First-principles data

Within HSE06@PBE, ordered Al0.5In0.5Sb in P-4m2 is found to have a theoretical band gap of 0.8 eV.
When GaTe0.5Se0.5 (alloy, monoclinic, C2/m) is measured, the band gap is 1.8 eV (nanostructure, photoluminescence). Within LDA, a sheet of ordered GaTe0.5Se0.5 in Cm (1 layer) is found to have a theoretical band gap of 1.6 eV.
ZrOSe in P4/nmm was studied in GGA-PBEsol, where its theoretical band gap equals 0.4 eV.
Within revPBE+D3(BJ), the (11-20) facet of InGaPAs in R3m (4.1 Å film) is found to have a theoretical band gap of 1.8 eV.
Within rev-vdW-DF2, SnPS3 in R-3 is found to have a theoretical band gap of 1.4 eV.
The (001) facet of germanium (Ge) in Cmcm (19.8 Å film, hydrogen-capped) was studied in HSE06@PBE (remark: doubtful: the step to a band edge, which was taken from another method's bands, may not hold here), where its theoretical band gap equals 0.7 eV.
ordered Mg0.5Zn0.5F2 in Cmmm was studied in PBE0@PBE, where its theoretical band gap equals 8.2 eV.
Measurements on SnSSe (alloy, P-3m1) find a band gap of 1.59 eV (nanostructure, diffuse reflectance). A sheet of SnSSe in P6_3mc (1 layer) was studied in HSE06@PBE, where its theoretical band gap equals 1.7 eV.